DFT results

When SnSeTe (space group No. 11) is calculated with r2SCAN+D3(BJ), the V/N is 29.5 Å³/atom.
When C14H14Cl2N2OZn (P-1) at ambient pressure is measured, the volume is 11.29 Å³/atom (293 K, diffraction). When C14H14Cl2N2OZn (space group No. 2) (at 1 GPa) is calculated with r2SCAN+D3(BJ), the V/N is 9.9 Å³/atom.
When Ti2Ni2In (space group No. 127) is calculated with PBEsol, the V/N is 14.5 Å³/atom.
We ran HSE06 on Ba3SrPb2O6 (space group No. 164) and found that its V/N is 20.6 Å³/atom.
When Ni4In3 (space group No. 139) is calculated with PBEsol, the V/N is 14.9 Å³/atom.
We ran PBEsol on TaRu5CoAl5 (space group No. 119) and found that its V/N is 13.3 Å³/atom.
We ran PBEsol on Ag2CdSiTe4 (space group I-42m) (remark: doubtful: it relaxed to a cell whose proportions differ from the given one's by over 8%) and found that its V/N is 30.6 Å³/atom.
We ran HSE06 on Nb2AlN (space group No. 194) (+1.2% biaxial strain in the (10-10) plane) and found that its V/N is 13.9 Å³/atom.
When CsBiCl6 (space group R-3m) is calculated with PET-OMat-S (machine-learned potential), the V/N is 37.3 Å³/atom.
We ran r2SCAN on Mg2V3O8 (space group No. 12) and found that its V/N is 10.3 Å³/atom.
Experimentally, C4H8N2S2 (C2/c) at ambient pressure has a volume of 9.57 Å³/atom (273 K, diffraction). When C4H8N2S2 (space group No. 15) (at 4 GPa) is calculated with HSE06+D3, the V/N is 8.0 Å³/atom.
When Cd6S5Te (space group No. 146) (-0.5% uniaxial strain along [1-100]) is calculated with PBEsol, the V/N is 26.1 Å³/atom.
When Sn3Ge12Pb (space group No. 156) is calculated with BLYP, the V/N is 29.7 Å³/atom.
We ran PBEsol on K2ScH5 (space group No. 123) and found that its V/N is 18.9 Å³/atom.
We ran PBEsol on YNbSe4 (space group No. 15) and found that its V/N is 23.9 Å³/atom.
We ran TM on MgSn3N4 (space group Pm-3m) and found that its V/N is 12.7 Å³/atom.